Computed values

## Ag1 B1 C1 [P63/mmc, hexagonal]
PBEsol results
electronic density of states near the Fermi level (within about 0.2 eV): 0.146 states/eV per atom

## C3 Ge2 Pb5 [P3m1, trigonal], at 4.5 GPa
LDA results
electronic density of states near the Fermi level (within about 0.2 eV): 0.237 states/eV per atom

## C1 Cr1 N1 Ta1 [R3m, rhombohedral]
AM05 results
atomic volume: 10 A^3/atom

## Pd1 Se1 [P63/mmc, hexagonal]
WC results
ΔH_f: -0.3 eV per atom

## Ge1 O4 Zr1 [I-4m2, tetragonal], at 6 GPa
AM05 results
remark: without LO-TO splitting
ω_max(Γ): 749 cm-1
measured: Ge1 O4 Zr1 (I41/a) at ambient pressure: highest zone-centre phonon = 802 cm⁻¹ (powder, Raman spectroscopy)

## SnGeSi2O8 [P2/m]
PBE results
B_0: 230 GPa

## La1 O2 Ta1 Te2 [R-3m, rhombohedral]
SevenNet-l3i5 (machine-learned potential) results
ΔH_f: -1.5 eV per atom

## Ag1 Fe3 [Pm-3m, cubic]
PBEsol results
remark: doubtful
mean Fermi speed: 2.970 10⁵ m/s

## Al1 B3 N4 [Pmm2, orthorhombic], at 1.5 GPa
PBE+D3(BJ) results
atomic volume: 9 A^3/atom

## Li2GeTeO6 [R3], +2% biaxial strain in the (0001) plane
GW (G0W0@PBE) results
theoretical minimum vertical band gap: 3.271 eV
measured: unstrained Li2GeTeO6 (R3): band gap = 4.65 eV (powder, diffuse reflectance)

## w-BN [P63mc], +2% biaxial strain in the (10-10) plane
PBE results
lattice parameter c: 4.309 Å
crystal density: 3.331 g cm⁻³
avg. NN distance r_NN: 1.567 Å
min. N–1NN distance: 1.567 Å
first-shell N bond distance (max.): 1.617 Å
ε_zz (z normal to the (10-10) plane): -0.388 %
measured: unstrained BN (w-BN, P63mc): a = 2.55, c = 4.213 Å (298 K, X-ray structural analysis); unstrained BN (wurtzite, P63mc): density = 3.49 g/cm³ (296 K)

## O6 Si2 Ti1 [C2, monoclinic], +0.75% biaxial strain parallel to (001)
rigid-ion Morse (force field) results
strain energy per atom: 0.340 meV atom⁻¹
average in-plane normal stress (+ tensile, − compressive): 0.535 GPa

## Ba1 O6 Sr1 Zr2 [P4/mmm, tetragonal]
r²SCAN results
theoretical minimum vertical band gap: 4.091 eV

## spinel CdAl2O4 [Fd-3m], +1.6% uniaxial strain along [001]
PBEsol results
crystal density: 5.159 g cm⁻³
avg. NN distance r_NN: 1.964 Å
min. O–1NN distance: 1.939 Å
first-shell O bond distance (max.): 2.114 Å
mean lateral strain ε_lat: -0.634 %

## Ba2FeSnO6 [P4/mmm]
r²SCAN results
remark: doubtful: it includes the strain energy of another functional's geometry
ΔH_f: -2.3 eV per atom

## Ge1 Si1 [Pmma, orthorhombic]
GFN1-xTB (tight binding) results
atomic volume: 23 A^3/atom